Au6Cu5 [Immm], (001) surface, 5.9 Å film by HSEsol → calculated band gap 0.00 eV
cubic Ba2UMnO6 [Fm-3m, cubic] by PBEsol+U → largest spin moment on one atom 4.143 μB
tetragonal Y2PdGa7 [P4mm, tetragonal], neutral missing Y atom (next to 16 Ga), 30-atom supercell, elemental reference states by PET-MAD-S 1.6 (machine-learned potential) → formation energy 2.65 eV
FeCo3Al2 [P4/mmm], neutral Co vacancy (14-fold site), 24-atom cell by PBEsol+DMFT → largest lasting moment of a d shell in the paramagnet 2.563 μB, largest instantaneous moment of a d shell 2.780 μB
monoclinic Y2O3 [C2/m], Ta substituting for Y (site 2 of 3), 1 in 18 by PBEsol+SOC → net spin moment of the cell 1.972 μB, largest spin moment on one atom 0.848 μB, largest orbital moment on one atom, in size 0.117 μB
monoclinic SnGe2Si3N8 [Pm, monoclinic], Cr substituting for Ge (site 1 of 2), site fraction 1/4 by r2SCAN → net spin moment of the cell 2 μB, largest spin moment on one atom 1.896 μB
cubic Mg4Se3O [Pm-3m, cubic] by LAK (remark: doubtful: the cell and its end members may not have kept one structure) → energy of mixing from MgO and MgSe in the Fm-3m structure 369.7 meV/atom
orthorhombic K2SiAsP [Ima2, orthorhombic] by PBEsol → volume 27.7 Å³/atom
trigonal Cd4Zn4Se7Te [P3m1, trigonal] by HSE12 → calculated widest gap near the Fermi level 1.043 eV, calculated gap between filled and empty levels 1.043 eV
tetragonal Zr3Ti2Zn (110) [P4/mmm, tetragonal], 4.3 Å slab by LDA (remark: doubtful: it includes the strain energy of another functional's geometry) → surface energy 1.60 J/m2
tetragonal Na2HgSnSe4 (100) [I-4, tetragonal], 6.7 Å slab by r2SCAN → surface energy 0.24 J/m2
HfH2Se2 [P-1], neutral H vacancy, 35-atom cell by r2SCAN → mean outward shift of the defect site's first shell of neighbours 2.235 Å, largest shift of a host atom 2.601 Å
galena (PbS) [Fm-3m, cubic], (110)-oriented surface, 12.5 Å slab by WC (remark: doubtful: it includes the strain energy of another functional's geometry) → surface energy 0.42 J/m2
tetragonal Y5Ru4Ni (110) [P4/mmm, tetragonal], 7.1 Å slab by r²SCAN+rVV10 → density of states within about 0.2 eV of the Fermi level 1.025 states/eV per atom
RuCuGa2 [P4/mmm], (110) surface, 6.6 Å film by WC → calculated band gap 0.00 eV
trigonal Sr2TeBr2 (11-20) [P-3m1, trigonal], 7.1 Å slab by HSE06 → mean distance to the nearest neighbour 3.022 Å, distance between the film's outermost nuclei 4.883 Å, shortest distance between two atoms 2.932 Å
monoclinic BaAgInP2 (001) [C2/m, monoclinic], 9.1 Å slab by PBEsol → ionization potential 3.07 eV
cubic Yb4Bi3 [I-43d, cubic] by PBEsol → lattice constant a 9.375 Å [lab value: a = 9.572 Å]
Mg5In6Ga [Immm], Cd substituting for Mg (site 3 of 3), 20% Cd by r2SCAN → lattice constant a 4.506 Å, lattice constant b 8.973 Å, lattice constant c 13.49 Å, mean distance from the doped site to its 12 nearest neighbours 3.195 Å, change in volume per atom 0.657 %
ZrTeHI, Sb substituting for Te in a sheet, site fraction 1/9 by HSEsol (remark: doubtful) → ionization potential 4.46 eV
rhombohedral Nb2Ti3C5 [R-3m, rhombohedral], neutral interstitial N, supercell size: 40 atoms by PBEsol → density of states within about 0.4 eV of the Fermi level 0.280 states/eV per atom
orthorhombic Fe2CoNi3 (010) [Cmmm, orthorhombic], 5.2 Å slab by WC → magnetic moment 1.64 μB/atom
CuInTe2 [I-42d], Al substituting for In, 1 in 8 by HISS+SOC → calculated widest gap near the Fermi level 1.337 eV, calculated gap between filled and empty levels 1.337 eV [lab value: undoped CuInTe2 (I-42d): band gap = 0.96 eV]
tetragonal RuRh4 (001) [I4/m, tetragonal], 3.8 Å slab by LDA → density of states within about 0.2 eV of the Fermi level 2.126 states/eV per atom